crystal; space group; method; remark; cell volume per atom [Å³ per atom]; observed
tetragonal Al1 Ga1 In2 Zr4; P4/mmm; r2SCAN; -; 20.4; -
trigonal Cu1 Sc1 Se2; P3m1; r2SCAN; -; 20.9; -
monoclinic Hf1 Nb1 Se2 Te2; Cm; rVV10; -; 26.9; -
trigonal Ag1 Pt8; P-31m; r2SCAN; -; 15.4; -
monoclinic Mn2 Ni3; C2/m; PBEsol; -; 10.4; -
rhombohedral Mn1 Pd1 S2; R-3m; r2SCAN; -; 17.7; -
Ti2Ni2CuAl5; P4/mbm; EAM (force field); -; 15.9; -
trigonal Cu1 Ga4; P3₁21; r2SCAN; -; 16.7; -
trigonal Mo1 Ta2 Ti6; P-3; EAM (force field); doubtful; 17.6; -
orthorhombic molybdenum disilicide (MoSi₂); Pnma; PBEsol; -; 13.9; MoSi2 (I4/mmm): volume = 13.42 Å³/atom (diffraction)
orthorhombic Ag1 Bi1 Ca1; Cmc2₁; PBEsol; -; 25.6; -
monoclinic Al1 As2 Ga5 P4; Cm; PBEsol; -; 21.0; -
monoclinic Li4 O5 S1 Sn2; Cm; MACE-MPA-0+D3(BJ) (machine-learned potential); -; 13.2; -
tetragonal Au1 Pd2 Zn1; P4/mmm; SevenNet-l3i5 (machine-learned potential); -; 15.7; -
monoclinic Co2 Cu2 Ni1; C2/m; HSE06; doubtful: it relaxed to a cell whose proportions differ from the given one's by over 8%; 12.2; -
orthorhombic Al3 Sr2; Cmcm; r2SCAN; -; 29.7; -